Task: estimate the r²SCAN result for ordered Mg<sub>0.25</sub>Hg<sub>0.75</sub>Se<sub>0.25</sub>Te<sub>0.75</sub> (R3m, #160) (in the unit cell of CdHg<sub>3</sub>SeTe<sub>3</sub>).
Answer: mean nearest-neighbour (NN) spacing 2.738 Å and average Mg-site bond length (4 nearest neighbors) 2.764 Å

Task: estimate the rev-vdW-DF2 result for ordered K<sub>0.5</sub>Rb<sub>1.5</sub>Sr<sub>2</sub>BiAs (Imm2, #44) (remark: doubtful: it includes the strain energy of another functional's geometry).
Answer: KRb<sub>3</sub>Sr<sub>4</sub>Bi<sub>4</sub>–KRb<sub>3</sub>Sr<sub>4</sub>As<sub>4</sub> mixing energy (I4mm endmembers as reference) 8.525 meV per atom

Q: What does r²SCAN give for Pd<sub>3</sub>In (R-3m, #166)?
A: The cell volume per atom is 16.0 A^3/atom.

Task: estimate the r²SCAN result for Rb2NaHgF6 (Fm-3m) (on the lattice of Rb2NaZnF6).
Answer: calculated band-gap energy 0.00 eV

Q: What does r²SCAN give for ordered Hf<sub>0.5</sub>Zr<sub>0.5</sub>Rh<sub>2</sub> (F-43m, #216)?
A: The N(E) within ~0.2 eV of E<sub>F</sub> is 0.985 states/eV per atom.

Q: What does GAM give for YNaOS (R-3m, #166)?
A: The cell volume per atom is 18.6 A^3/atom.

Q: What does MACE-MPA-0 (machine-learned potential) give for LaTi2Al4 (I4/mmm)?
A: The lowest zone-centre optic mode frequency (negative when imaginary) is 100.5 cm-1.

Task: estimate the GGA-PBEsol result for V<sub>3</sub>Mo<sub>3</sub>Ni<sub>2</sub> (R32, #155).
Answer: bulk modulus B 242 GPa

Task: estimate the HISS result for V<sub>4</sub>ZnAlC<sub>2</sub> (P-6m2, #187) (in the unit cell of V<sub>4</sub>AuAlC<sub>2</sub>).
Answer: calculated band-gap energy 0.00 eV

Q: What does revTPSS give for Cd<sub>4</sub>SnS<sub>4</sub>Te (R3m, #160)?
A: The N(E) within ~0.2 eV of E<sub>F</sub> is 0.118 states/eV per atom.

Task: estimate the GGA-PBEsol result for ordered AlP<sub>0.75</sub>As<sub>0.25</sub> (R3m, #160) (at a pressure of 8 GPa) (remark: without LO-TO splitting).
Answer: maximum zone-center phonon frequency (no LO-TO splitting) 496 cm-1

Q: What does HSE give for Ti2Ta3 (R-3m)?
A: The calculated band-gap energy is 0.00 eV.

Q: What does TPSS give for MgRhN (P4<sub>2</sub>/mmc, #131)?
A: The N(E) within ~0.4 eV of E<sub>F</sub> is 0.367 states/eV per atom.

Q: What does mBJ give for BeZnSe<sub>2</sub> (P-4m2, #115) (uniaxial strain ∥ [001]: +1%)?
A: The calculated E<sub>g</sub>^dir is 3.639 eV.

Task: estimate the GGA-PBEsol result for CsGaAsH (P3m1).
Answer: C33 43.92 GPa, C44 23.18 GPa, Poisson's ratio (Voigt–Reuss–Hill average) 0.239, polycrystalline longitudinal sound velocity 3.590 km s⁻¹, S-wave velocity of the polycrystalline material 2.102 km s⁻¹ and Debye temperature from elastic wave velocities 241.2 K

Task: estimate the r²SCAN result for ordered SnS<sub>0.4</sub>Te<sub>0.6</sub> (Cm, #8) ((001) biaxial strain, ε<sub>∥</sub> = +2%, ε<sub>⊥</sub> = 0).
Answer: lowest zone-centre optic mode frequency (negative when imaginary) 30.64 cm-1

Task: estimate the r²SCAN result for RbHS (P21/m) (-1.5% biaxial strain in the (010) plane).
Answer: longest S–X distance (X = first-shell neighbor) 1.344 Å

Q: What does SevenNet-l3i5 (machine-learned potential) give for In3TeSeS (P3m1) (remark: doubtful: it relaxed to a cell whose proportions differ from the given one's by over 8%)?
A: The bulk modulus B is 30 GPa.

Task: estimate the PET-MAD-S 1.6 (machine-learned potential) result for Rb<sub>2</sub>Ra<sub>2</sub>SO<sub>2</sub> (C2/m, #12).
Answer: cell volume per atom 32.0 A^3/atom

Task: estimate the r²SCAN result for Co<sub>2</sub>Ni<sub>3</sub>Ag (P4/mmm, #123) (biaxial ε<sub>∥</sub> = -1.5%, (001) plane).
Answer: a-axis length 2.533 Å, c-axis length 10.87 Å, density 9.563 g cm⁻³, mean nearest-neighbour (NN) spacing 2.447 Å, minimum first-shell distance around Ni 2.416 Å and longest Ni–X distance (X = first-shell neighbor) 2.755 Å

Q: What does r²SCAN give for L12 TiIr<sub>3</sub> (at a pressure of 5 GPa)?
A: The cell volume per atom is 14.1 A^3/atom.
Experimentally, TiIr3 (Pm-3m) at ambient pressure has a volume of 14.36 Å³/atom (diffraction).

Q: What does rev-vdW-DF2 give for ordered Hf<sub>0.75</sub>Zr<sub>0.25</sub>S<sub>2</sub> (P-3m1, #164) (remark: doubtful: it includes the strain energy of another functional's geometry)?
A: The enthalpy of formation is -1.72 eV per atom.

Task: estimate the MACE-MPA-0 (machine-learned potential) result for PbHfO3 (R3m).
Answer: cell volume per atom 14.7 A^3/atom
Experiment gives PbHfO3 (Pbam) a volume of 14.10 Å³/atom (100 K, diffraction).

Q: What does r²SCAN give for ordered In<sub>0.2</sub>Ga<sub>0.2</sub>Al<sub>0.6</sub>N (R3m, #160) (biaxial ε<sub>∥</sub> = +1.5%, (0001) plane)?
A: The a-axis length is 3.237 Å, the c-axis length is 39.23 Å, the density is 4.694 g cm⁻³, the mean nearest-neighbour (NN) spacing is 1.920 Å, the minimum first-shell distance around Ga is 1.959 Å and the longest Ga–X distance (X = first-shell neighbor) is 1.981 Å.